- Mg4HgTe5 in R-3m, No. 166: MS-PBEl volume 27.0 Å³ per atom
- IrCuAl2 in Cmme, No. 67: DFT-HSE06 volume 13.3 Å³ per atom
- NaHg2GaS4 in Ama2: optB88-vdW electron effective mass 0.09 electron masses
- PbZnSSe in P63mc, on the lattice of HgZnSSe: DFT-r2SCAN calculated smallest direct gap 0.846 eV
- VRh in Pmma, on the lattice of TaRh: DFT-r2SCAN elastic Debye temperature 247.6 K
- Cd3AlGa2Bi3Te3 in Cc, No. 9: r2SCAN+D4 volume 33.2 Å³ per atom
- alpha-Zn3P2 in P42/nmc, -2.4% uniaxial strain along [001]: DFT-PBEsol energy relative to the unstrained cell 2.314 meV/atom, uniaxial stress, positive in tension -1.579 GPa
- SrZnBiSb in I4/mmm, No. 139: DFT-PBEsol elastic constant C44 21.48 GPa, Poisson's ratio (Hill average) 0.269, longitudinal speed of sound in a polycrystal 3.086 km/s, transverse speed of sound in a polycrystal 1.736 km/s, elastic Debye temperature 190.2 K
- AgGaP2Se6 in P-31c, -0.5% biaxial strain in the (0001) plane: CHGNet 0.3.0+D3(BJ) (machine-learned potential) energy relative to the unstrained cell 0.112 meV/atom, mean in-plane stress, positive in tension -0.201 GPa
- Ag3ZrF7 in R3m: DFT-HSE06 electron effective mass 0.63 electron masses
- strontium peroxide (SrO2) in I4/mmm, No. 139, at p = 12 GPa: WC calculated smallest direct gap 2.635 eV
- tetragonal bilayer strontium ruthenate, ε_biax = +1% in the (110) plane: DFT-PBEsol (remark: doubtful) energy relative to the unstrained cell 2.150 meV/atom, mean in-plane stress, positive in tension 2.081 GPa
- Sc4Au3Cu in P4/mmm, No. 123, ε_biax = -0.75% in the (001) plane: DFT-r2SCAN density of states within about 0.2 eV of the Fermi level 0.629 states/eV per atom, mean in-plane stress, positive in tension -1.268 GPa
- keatite (SiO2) in P43212, -1.5% uniaxial strain along [001]: CHGNet 0.3.0 (machine-learned potential) volume 14.6 Å³ per atom; vs experiment: unstrained SiO2 (P43212): volume 13.22 Å³/atom (293 K, diffraction)
- Ca3In2O6 in I4/mmm, No. 139: DFT (LDA) volume 13.9 Å³ per atom
- Ba2CaMgCd2P2As2 in Cm, No. 8: DFT-PBEsol electron effective mass 0.33 electron masses
- LaCu2O4 in I41/a: PBEsol+SOC density of states within about 0.4 eV of the Fermi level 0.397 states/eV per atom, largest spin moment on one atom 0.206 μB, largest orbital moment on one atom, in size 0.009 μB
- Y4Zn3Ga in R-3m, No. 166, at p = 3 GPa: DFT-r2SCAN density of states within about 0.2 eV of the Fermi level 0.778 states/eV per atom
- Au2CdGeS4 in Pmn2_1, No. 31: DFT-PBEsol calculated band gap 0.84 eV
- In5GaP3Sb3 in P3m1, No. 156, +1.2% [0001] uniaxial strain: DFT-r2SCAN volume 29.5 Å³ per atom
- Sr4Co6WO16 in Fmm2, No. 42: PBE+U formation energy -2.05 eV per atom
- Mg2Cd5STe6 in Cm, No. 8, uniaxial strain ∥ [010]: +2%, transverse dimensions constant: DFT-HSE06 calculated band gap 1.75 eV
- FeCo3Pd4Ni6 in Pm, No. 6: SevenNet-l3i5 (machine-learned potential) formation energy 0.10 eV per atom
- cesium hexachlorocerate(IV) (Cs2CeCl6) in Fm-3m, No. 225: PBEsol+U (remark: doubtful: the differences between the cells may be largely numerical noise or rounding) bulk modulus 10 GPa